First-principles data

## γ-Na2UF6
r2SCAN meta-GGA results
largest atomic moment: 1.67 μB
magnetisation: 0.00 T
lead of parallel spins over the best other order: -2 meV per magnetic atom

## orthorhombic YBeZrN3 (Cmcm, orthorhombic)
HSE06 hybrid DFT results
theoretical band gap: 1.2 eV

## orthorhombic KClO2 (Cmcm, orthorhombic)
r2SCAN meta-GGA results
density: 2.48 g/cm³
energy above competing phases: 362 meV/atom
cohesive energy: 2.73 eV/atom

## ilmenite ZnSnO3
HSE06 hybrid DFT results
theoretical band gap: 3.4 eV
experiment: band gap = 3.7 eV (powder, optical absorption)

## rhombohedral Y2V2Co15 (R-3m, rhombohedral)
r2SCAN meta-GGA results
formation energy: -0.1 eV per atom

## TiPt2 (Cmmm)
DFT (PBE) results
largest atomic moment: 0.38 μB
magnetisation: 0.12 T
size of the spin polarisation at Fermi level: 41 %
lead of parallel spins over the best other order: 2 meV per magnetic atom

## Li5Be4N3 (R-3m)
r2SCAN meta-GGA results
magnetic moment: 0.0 μB per atom

## rhombohedral LuMg2TaO6 (R3, rhombohedral)
HSE06 hybrid DFT results
volume: 11 Å³ per atom

## rhombohedral Lu2CSe (R-3m, rhombohedral)
HSE06 hybrid DFT results
theoretical least direct gap: 0.91 eV

## cubic NaHf4S8 (F-43m, cubic)
DFT (PBE) results
magnetic moment: 0.0 μB per atom

## MgZn2-type HfMn2
DFT (PBE) results
density: 11.32 g/cm³
energy above competing phases: -96 meV/atom
cohesive energy: 4.98 eV/atom
states at Fermi level: 1.19 per eV per atom

## monoclinic AgCl3 (C2, monoclinic)
DFT (PBE) results
density: 2.84 g/cm³
energy above competing phases: 31 meV/atom
cohesive energy: 1.96 eV/atom